Hg2Zn3S2Te3 [Imm2], (010) surface, 6.4 Å film
functional: AM05
theoretical minimum vertical band gap: 0.635 eV

(110)-oriented Fr2TeS2 surface [Cmc21, orthorhombic], film 12.8 angstroms in thickness
functional: TASK
theoretical minimum vertical band gap: 2.388 eV

(100)-oriented MgGa2SiN4 surface [I-42m, tetragonal], film 6.8 angstroms in thickness
functional: HSE06
theoretical minimum vertical band gap: 0.802 eV

Nb2Co2GaSb (niobium cobalt gallium antimonide) [I-42d, tetragonal]
functional: HLE16
theoretical minimum vertical band gap: 0.265 eV

KAuO2 (potassium gold oxide) [Cmcm, orthorhombic], (100) surface plane, film 6.5 angstroms in thickness
functional: PBEsol
theoretical minimum vertical band gap: 1.044 eV

(010)-oriented Mg5SSe4 surface [Immm, orthorhombic], film 8.1 angstroms in thickness
functional: HSE06
theoretical minimum vertical band gap: 3.096 eV

Ga4TeS3 [Cm, monoclinic], freestanding sheet, 1-layer slab
functional: HSE06+D3
theoretical minimum vertical band gap: 2.313 eV

(100)-oriented In2PAs surface [Pmn21, orthorhombic], film 10.6 angstroms in thickness
functional: LDA
theoretical minimum vertical band gap: 0.740 eV

Hf2Sn2PtSe10 (hafnium tin platinum selenide) [Cm, monoclinic]
functional: HSE06
theoretical minimum vertical band gap: 1.642 eV

WSTe [Pm], sheet, 2 layers
functional: r2SCAN+D3(BJ)
theoretical minimum vertical band gap: 1.329 eV

(100)-oriented Al3B2As5 surface [Imm2, orthorhombic], film 7.4 angstroms in thickness
functional: HISS
theoretical minimum vertical band gap: 1.405 eV

InGa2Al3P6 (indium gallium aluminum phosphide) [C2, monoclinic]
functional: N12-SX
theoretical minimum vertical band gap: 2.610 eV

InGa3TeSe3 [Cm], sheet, 2 layers
functional: SCAN+rVV10
theoretical minimum vertical band gap: 1.156 eV

Ga4SeS3 [C2/m]
functional: r2SCAN+D3(BJ)-ATM
theoretical minimum vertical band gap: 1.876 eV

AgAlO2, (100) film, about 11 Å thick, with Au for the outermost Ag
functional: HSE06
theoretical minimum vertical band gap: 3.267 eV

(100)-oriented TaSi2C3 surface [I-4m2, tetragonal], film 6.3 angstroms in thickness
functional: MS1
remark: doubtful: the gap is so narrow that the bands may be crossed or inverted
theoretical minimum vertical band gap: 0.170 eV

MgPbSe2 [R3m]
functional: sX-LDA
theoretical minimum vertical band gap: 1.721 eV

Cu2CdSiS3Se [Cm], (010) surface, 11.6 Å film
functional: HSE06
theoretical minimum vertical band gap: 2.444 eV

LiO (lithium oxide) [P-6m2, hexagonal], (11-20) surface plane, film 9.3 angstroms in thickness
functional: HSE06
theoretical minimum vertical band gap: 3.962 eV
observed: bulk LiO (P63/mmc): optical gap = 3.0 eV (powder, 295 K, UV/Vis diffuse reflectance)

In5AlAs6 (indium aluminum arsenide) [P31m, trigonal], (10-10) surface plane, film 12.7 angstroms in thickness
functional: r2SCAN+D3(BJ)
theoretical minimum vertical band gap: 1.256 eV

CdZn2Se3 [P3m1]
functional: r2SCAN
theoretical minimum vertical band gap: 1.305 eV

Zn3Sb2 (zinc antimonide) [P-1, triclinic], (100) surface plane, film 4.2 angstroms in thickness
functional: PBEsol
theoretical minimum vertical band gap: 1.097 eV

In2S (indium sulfide) [P31m, trigonal], (10-10) surface plane, film 11.4 angstroms in thickness
functional: HSE06
theoretical minimum vertical band gap: 0.567 eV

K2NiF6 [Fm-3m], (110) surface, 11.4 Å film
functional: MS1
theoretical minimum vertical band gap: 2.774 eV

LiAgC2 (lithium silver carbide) [P-6m2, hexagonal], (11-20) surface plane, film 3.8 angstroms in thickness
functional: HSE06
theoretical minimum vertical band gap: 4.308 eV

BaCdS2 (barium cadmium sulfide) [Pnma, orthorhombic], (001) surface plane, film 20.7 angstroms in thickness
functional: HISS
theoretical minimum vertical band gap: 2.893 eV

MgAgCl3 (magnesium silver chloride) [P-31m, trigonal], (10-10) surface plane, film 17.0 angstroms in thickness
functional: LDA
theoretical minimum vertical band gap: 3.034 eV

ZnInAsTe [R3m, rhombohedral]
functional: HSEsol+SOC
theoretical minimum vertical band gap: 0.627 eV

KZrF5 (potassium zirconium fluoride) [Immm, orthorhombic]
functional: PBEsol
theoretical minimum vertical band gap: 6.141 eV

In2Ga2S5Se [C2, monoclinic]
functional: sX-LDA
theoretical minimum vertical band gap: 0.697 eV

InNbO4 (indium niobium oxide) [C2/m, monoclinic], (001) surface plane, film 13.3 angstroms in thickness
functional: HISS
theoretical minimum vertical band gap: 5.737 eV

Pb4SnS5 (lead tin sulfide) [I4/m, tetragonal], (100) surface plane, film 18.6 angstroms in thickness
functional: HSE06
remark: doubtful: the cells may differ in a second way, such as a distortion that only some of them made, so their differences needn't come from the stated change
theoretical minimum vertical band gap: 1.469 eV